Calculated properties

Ni3In2Se (R-3m) by DFT (r2SCAN) → rigidity modulus 21 GPa, E 55 GPa
BiZrO4 (P-1) by hybrid DFT (HSE06) → calculated Eg 2.51 eV
Mg9In2O12 (P-3m1) by DFT (r2SCAN) → magnetic moment 0.00 μB/atom
Ni2As2O7 (P-3) by r2SCAN+rVV10 → bulk modulus B 118 GPa
HfTi4N6 (Cmcm) by DFT (r2SCAN) → heat of formation -1.83 eV atom⁻¹
CuV2O6 (P-1) by r2SCAN+U+rVV10 → maximum magnetic moment on an individual atom 0.71 μB, saturation magnetisation μ_0M_s 0.00 T, energy change from FM to the most stable non-FM ordering -4 meV per magnetic atom; vs lab value: CuV2O6 (triclinic, P-1): ordered moment 0.7 μB (for Cu, 0 K, powder neutron diffraction with NMR extrapolation)
Na2Li6CeO6 (R-3) by DFT (r2SCAN) → magnetic moment 0.00 μB/atom
Li2V2Mo3S10 (Cmcm) by DFT (r2SCAN) → heat of formation -1.15 eV atom⁻¹